First-principles data

AgAl (P-6m2), (11-20) surface, 5.8 Å film by DFT (PBEsol) → work function 4.10 eV
Co₃NbTa₂Ge₂Si (Amm2) by SevenNet-l3i5 (machine-learned potential) → shear modulus (Hill average) 68.24 GPa, Young's modulus (Hill average) 184.3 GPa, highest zone-centre vibration of the computed cell 415.3 cm⁻¹, energy of mixing from Nb3Co3Ge2Si and Ta3Co3Ge2Si in the P-62m structure -1.419 meV/atom
InYSi₂O₇ (C2) by HSE06@PBE → theoretical band gap 5.23 eV
tungsten(111) surface, 7.3 Å film by MACE-MPA-0 (machine-learned potential) → surface energy 3.95 J/m²; vs lab value: W (Im-3m): mean surface energy = 2.9 J/m²
AlInB₂P₄ (R3m), point defect V_In⁰, 32-atom cell by PW91 → density of states within about 0.4 eV of the Fermi level 0.150 states/eV per atom
lithium platinum boride (Li₂Pt₃B) (P4₃32), (001) surface plane, 6.8 Å film by BLYP → density of states within about 0.2 eV of the Fermi level 0.321 states/eV per atom
ordered Ba₀.₂₅Sr₀.₇₅F₂ (Pm-3m) by HSE06@PBE → theoretical widest gap near the Fermi level 8.650 eV, theoretical gap between filled and empty levels 8.650 eV
cadmium zinc sulfide (CdZn₂S₃) (I-4m2), point defect In_Cd, 1 in 5 by PBE+D3 → substitution energy 1.08 eV
ordered Sn₀.₅Ge₀.₅Se₂ (C2/m), 2D sheet, 2 layers by PBE+D3(BJ) → electron affinity 5.57 eV
Bi₄Sb₂Te₉ (C2/m), 2D sheet, 1 layer by PBE+D3(BJ) → ionization energy 5.13 eV
1T-HfSe2 (P-3m1), sheet, 4 layers by PBE+D3(BJ) → ionization energy 5.43 eV
vanadium tantalum niobium carbide (VTaNbC₃) (Imm2), (010) surface plane, 8.7 Å film by PET-OMat-S (machine-learned potential) → surface energy 1.06 J/m²
manganese zinc fluoride (Mn₃ZnF₈) (P2/m) by LDA+U → electron effective mass 0.48 electron masses
ordered Mg₀.₇₅Cd₀.₂₅Cu₂ (P-4m2), point defect V_Cu⁰ (site 1 of 2), 24-atom cell by DFT-LDA → density of states within about 0.4 eV of the Fermi level 0.357 states/eV per atom
alpha-lithium gallium oxide(11-20) surface (R-3m), 4.4 Å film by DFT (PBEsol) → ionization energy 5.51 eV
ordered In₀.₇₅Al₀.₂₅P (P-4m2), point defect P_In⁰ (site 1 of 2), 32-atom cell by DFT (PBEsol) → theoretical widest gap near the Fermi level 0.330 eV, theoretical gap between filled and empty levels 0.000 eV; vs lab value: In0.75Al0.25P (alloy, P63mc): band gap = 2.05 eV (nanostructure, 300 K, cathodoluminescence)
Bi5SbTe3Se6, sheet by HSE06 hybrid DFT (remark: doubtful: it includes the strain energy of another functional's geometry) → energy of mixing from Bi5SbTe9 and Bi5SbSe9 as such sheets 19.71 meV/atom
germanium monotelluride(10-10) surface (P6₃/mmc), 18.4 Å film by PW91 → theoretical band gap 0.00 eV; vs lab value: bulk GeTe (distorted rock salt, R3m): band gap = 0.6 eV
scandium indium aluminum oxide (ScInAl₂O₆) (R3), point defect Hf_Sc, 1 in 4 by DFT (PBE) (remark: doubtful) → net spin moment of the cell 0.405 μB, largest spin moment on one atom 0.014 μB
Al4P2AsSb (R3m), (11-20) surface, 6.0 Å film by PBE+D3(BJ) (remark: doubtful: it includes the strain energy of another functional's geometry) → surface energy 0.94 J/m²
NbWMo (Fmm2), (100) surface, 6.4 Å film by MACE-MPA-0 (machine-learned potential) → surface energy 3.18 J/m²
CoNi2Cu (Pmm2), (110) surface, 4.0 Å film by DFT (PBEsol) → surface energy 2.11 J/m²
TiCrO4 (Cmmm), (010) surface, 13.0 Å film by revPBE+U → work function 6.35 eV
lithium beryllium arsenide (LiBeAs) (P4/nmm), point defect V_As⁰, 48-atom cell by DFT-LDA (remark: doubtful) → net spin moment of the cell 0.000 μB, largest spin moment on one atom 0.000 μB
Hg₃Ca₃AsP₂ (P-62m) by DFT (PBE) → density 6.650 g/cm³, mean distance to the nearest neighbour 2.957 Å, lattice constant a 7.666 Å, lattice constant c 4.214 Å, mean distance from P to its 9 nearest neighbours 3.046 Å, mean distance from As to its 9 nearest neighbours 2.984 Å
HfZrSe2Te2 (Pm) by DFT (PBE) → theoretical band gap 0.00 eV
SnSSe (P6₃mc), 2D sheet, 4 layers by PBE+D3(BJ) → cleavage energy 0.36 J/m²
YAl4N5 (C2/m) by revTPSS (remark: doubtful: it includes the strain energy of another functional's geometry) → formation energy -1.26 eV per atom
CdHgSeTe (R3m), Ga substituting for Hg, 1 in 7 by DFT (PBE) → lattice constant a 4.553 Å, lattice constant c 22.22 Å, mean distance from the doped site to its 4 nearest neighbours 2.632 Å, change in volume per atom -0.282 %
tungsten diphosphide(010) surface (Cmc2₁), 22.4 Å film by rev-vdW-DF2 → density of states within about 0.2 eV of the Fermi level 0.294 states/eV per atom
Sn3Se5S (R3), sheet, 1 layer by r2SCAN+D3(BJ) (remark: doubtful: it includes the strain energy of another functional's geometry) → formation energy -0.40 eV per atom
RhAsI (P3m1), point defect Ge_As, 1 in 9 by PBE+D3(BJ) → density of states within about 0.4 eV of the Fermi level 0.449 states/eV per atom